Task: estimate the DFT-r2SCAN result for ordered Ba0.75Sr0.25Si2 (P-3m1).
Answer: average volume per atom 25.1 Å^3/atom

Task: estimate the DFT-r2SCAN result for Tb2YN (P-3m1).
Answer: average volume per atom 24.2 Å^3/atom

Q: What does DFT-r2SCAN give for ZnAl2O4 spinel (Fd-3m)?
A: The average volume per atom is 9.4 Å^3/atom.
When it is measured, the volume is 9.44 Å³/atom (diffraction).

Q: What does r²SCAN+rVV10 give for GaSn2Bi (I-42d)?
A: The total magnetic moment per atom is 0.00 μB/atom.

Task: estimate the Boltzmann equation in the hybrid HSE06 result for GaMo2ReO8 (Cm) (temperature: 300).
Answer: directionally averaged HSE06 κL at 300 K 14.3 W/(m K), LTC in the most thermally resistive direction at 300 K from the phonon Boltzmann equation at the HSE06 level 7.65 W/(m K), lattice thermal conductivity anisotropy ratio κ_max/κ_min at 300 K (BTE, HSE06) 2.45, mean frequency-normalised phonon linewidth at 300 K from HSE06 Boltzmann transport 0.84 % and fractional contribution of the wave-like channel to κph at T = 300 K (BTE, HSE06 force constants) 1.55 %

Q: What does anisotropic Eliashberg theory in r²SCAN give for NiGaGe (F-43m) (spin-orbit: if heavy)?
A: The anisotropic Eliashberg Tc (r2SCAN, with any spin-orbit correction) is 0.8 K.

Q: What does the bands' velocities (r²SCAN, with PBEsol's spin-orbit correction) give for Hf3Be2Ge2 (Immm) (spin-orbit: if heavy)?
A: The intraband plasma energy at the r2SCAN level is 3.85 eV.

Q: What does r²SCAN+rVV10 give for SnS (P213)?
A: The total magnetic moment per atom is 0.00 μB/atom.

Task: estimate the DFT-r2SCAN result for SnAsTe3 (P21/m).
Answer: total magnetic moment per atom 0.00 μB/atom

Q: What does DFT-r2SCAN give for Ca2Zn17 (R-3m)?
A: The total magnetic moment per atom is 0.00 μB/atom.

Task: estimate the r²SCAN+U result for Mg4VO5 (P-3m1).
Answer: computed smallest direct gap 2.63 eV

Task: estimate the DFT-r2SCAN result for ZrNb8 (R-3).
Answer: E_f 0.04 eV atom⁻¹